Calculated properties

Task: estimate the HSE06+D3(BJ) result for monoclinic ordered In0.5Al0.5N (Cm, monoclinic).
Answer: calculated band gap 2.52 eV
When In0.5Al0.5N (alloy, wurtzite, P63mc) is measured, the optical gap is 2.56 eV (film, sputtered on sapphire, degenerate n-type 10^20-10^21 cm-3, Burstein-Moss shifted).

Q: What does HSE06@PBE give for Cd2ZnS2Se (P3m1) (+3.6% uniaxial strain along [11-20])?
A: The calculated band gap is 1.80 eV.

Q: What does BLYP give for hexagonal indium(III) bromide (P6_3/m, hexagonal) (remark: doubtful: it relaxed to a cell whose proportions differ from the given one's by over 8%)?
A: The volume per atom is 48.4 Å³/atom.
Measurements on InBr3 (C2/m) find a volume of 30.33 Å³/atom (diffraction).

Task: estimate the MACE-MPA-0 (machine-learned potential) result for orthorhombic NbMoN2 (Pmm2, orthorhombic).
Answer: bulk modulus B0 393 GPa

Task: estimate the DFT-PBE result for trigonal ordered Cd0.5Mg0.5O (P3m1, trigonal).
Answer: volumetric mass density 4.816 g cm⁻³, nearest-neighbor distance averaged over all atoms 2.046 Å, a-axis lattice constant 3.438 Å, unit-cell edge length c 5.683 Å and mean bond length between the O site and its 4 nearest neighbours 2.120 Å

Task: estimate the DFT-r2SCAN result for trigonal K2NaCl3 (P-3m1, trigonal) (biaxially strained by -1.5% in the (0001) plane).
Answer: calculated Eg (direct) 5.904 eV

Task: estimate the PET-OMAD-S (machine-learned potential) result for orthorhombic Si2CN4 (Aea2, orthorhombic) (biaxially strained by +1% in the (001) plane).
Answer: strain-induced change in total energy 3.265 meV per atom and mean biaxial stress (tension positive) 3.906 GPa

Q: What does MACE-MPA-0+D3(BJ) (machine-learned potential) give for cubic indium fluoride (Pm-3m, cubic) (biaxially strained by -2% in the (110) plane) (remark: without LO-TO splitting)?
A: The ω_max(Γ) is 589 cm^-1.

Q: What does HSE06@PBE give for orthorhombic zirconium silicate (Pmmm, orthorhombic)?
A: The calculated band gap is 3.42 eV.
When ZrSiO4 (phase not stated) is measured, the band gap is 6.5 eV.

Q: What does DFT-PBEsol give for AlB2 (P6/mmm) (remark: without LO-TO splitting)?
A: The ω_max(Γ) is 987 cm^-1.
Measurements on it find a highest zone-centre phonon of 980 cm⁻¹ (hexagonal AlB2-type, Raman scattering).

Q: What does DFT-r2SCAN give for orthorhombic ordered AlP0.5As0.5 (Pmn2_1, orthorhombic)?
A: The volume per atom is 21.6 Å³/atom.

Q: What does PET-OMAD-S (machine-learned potential) give for tetragonal Ta4VC5 (I4/mmm, tetragonal) (remark: without LO-TO splitting)?
A: The ω_max(Γ) is 793 cm^-1.

Task: estimate the DFT-PBE result for GeSi2 (Cm) (at 2 GPa).
Answer: directionally averaged hole effective mass (harmonic mean) 0.197 m0

Task: estimate the DFT-PBE result for CrFeCoSi (F-43m) (at 10 GPa).
Answer: magnetic moment 0.65 μ_B/atom
In the lab, CrFeCoSi (alloy, Fm-3m) at ambient pressure shows a saturation moment per atom of 0.705 μB (saturation magnetization).

Q: What does DFT (LDA) give for hexagonal ordered Sc0.75Al0.25N (P-6m2, hexagonal) (remark: doubtful: it includes the strain energy of another functional's geometry)?
A: The ΔEf is -1.94 eV atom⁻¹.

Q: What does PET-OMAD-S+D3(BJ) (machine-learned potential) give for hexagonal tungsten disulfide (P6_3/mmc, hexagonal) (+2% axial strain along [11-20] at fixed cross-section) (remark: without LO-TO splitting)?
A: The ω_max(Γ) is 434 cm^-1.
Experiment gives WS2 (P63/mmc) a highest zone-centre phonon of 438 cm⁻¹ (at 300 K, by infrared reflectance, on a pressed pellet).

Task: estimate the DFT-PBEsol result for gamma-iron orthosilicate (Fd-3m, cubic).
Answer: volumetric mass density 4.936 g cm⁻³, nearest-neighbor distance averaged over all atoms 1.790 Å, a-axis lattice constant 8.185 Å and mean bond length between the Fe site and its 6 nearest neighbours 2.113 Å
In experiments on Fe2SiO4 (Fd-3m), the density is 4.848 g/cm³ (γ, spinel type, X-ray density) and a = 8.234 Å (powder).

Q: What does DFT-PBE give for ZnSiO3 (Ibam)?
A: The CBM effective mass is 0.46 m0.

Q: What does DFT-PBEsol give for cubic perovskite strontium stannate (at a pressure of 10 GPa)?
A: The calculated band gap is 2.17 eV.
In the lab, SrSnO3 (orthorhombic perovskite, Pnma) at ambient pressure shows a band gap of 4.27 eV (indirect).

Task: estimate the DFT (LDA) result for trigonal Sc2S2Se (P-3m1, trigonal).
Answer: lowest zone-center optical phonon frequency (negative if imaginary) -38.96 cm^-1

Task: estimate the rev-vdW-DF2 result for trigonal Mo4S5SeTe2 (P3m1, trigonal) (at a pressure of 2 GPa).
Answer: average DOS within approximately ±0.4 eV of the Fermi level 0.103 states/eV per atom

Task: estimate the optB88-vdW result for tetragonal copper indium oxide (P4mm, tetragonal).
Answer: average DOS within approximately ±0.2 eV of the Fermi level 0.296 states/eV per atom and average vF 5.602 10⁵ m/s

Q: What does DFT-PBE give for trigonal Ga3Al3As5Sb (P3m1, trigonal)?
A: The volume per atom is 24.7 Å³/atom.

Task: estimate the DFT-r2SCAN result for tetragonal Ce2GaSb4As (I4mm, tetragonal) (biaxially strained by -1.2% in the (001) plane).
Answer: average DOS within approximately ±0.2 eV of the Fermi level 0.925 states/eV per atom, strain-induced change in total energy 2.855 meV per atom and mean biaxial stress (tension positive) -1.257 GPa

Q: What does DFT-PBEsol give for trigonal HgCdSTe (P3m1, trigonal)?
A: The ΔEf is -0.29 eV atom⁻¹.

Q: What does DFT-PBEsol give for cubic Ru3Rh (Pm-3m, cubic) (remark: without LO-TO splitting)?
A: The ω_max(Γ) is 182 cm^-1.

Task: estimate the DFT-PBE result for hexagonal La2O3 (P-3m1) (+3% biaxial strain in the (0001) plane, other dimensions held).
Answer: strain-induced change in total energy 26.02 meV per atom and mean biaxial stress (tension positive) 8.008 GPa

Q: What does DFT (LDA) give for hexagonal NbVSe4 (P-6m2, hexagonal) (in the unit cell of NbVS4)?
A: The average DOS within approximately ±0.2 eV of the Fermi level is 0.901 states/eV per atom, the spin polarisation near the Fermi level is -8.78 % and the largest atomic spin magnetic moment is 0.312 μ_B.

Task: estimate the DFT-r2SCAN result for Sn2PbSi (Pmm2).
Answer: average DOS within approximately ±0.2 eV of the Fermi level 0.087 states/eV per atom

Q: What does rev-vdW-DF2 give for orthorhombic ordered Sn0.5Si0.5C (Pmm2, orthorhombic)?
A: The ΔEf is 0.70 eV atom⁻¹.

Task: estimate the PET-MAD-S 1.6 (machine-learned potential) result for HfNb2Mo3N6 (P3m1) (+1.5% uniaxial strain along [1-100]).
Answer: strain-induced change in total energy 2.589 meV per atom and applied uniaxial stress (σ > 0 for tension) 5.165 GPa

Task: estimate the DFT-PBEsol result for monoclinic SrTiGeO5 (P2_1/c, monoclinic) (biaxially strained by -2.4% in the (001) plane).
Answer: a-axis lattice constant 6.626 Å, lattice constant b 8.831 Å, unit-cell edge length c 7.252 Å, volumetric mass density 4.857 g cm⁻³, nearest-neighbor distance averaged over all atoms 1.851 Å and distance from strontium to the closest atom in its first coordination shell 2.407 Å
In the lab, SrTiGeO5 (P21/c) shows a = 6.785 Å (298 K, powder X-ray diffraction, on the paper's own axes).